We ran G₀W₀@r2SCAN on KSmGeSe4 (space group P21) (remark: 4f levels left out) and found that its calculated fundamental band gap from G₀W₀ is 3.16 eV. Experiment gives it a band gap of 2.2 eV.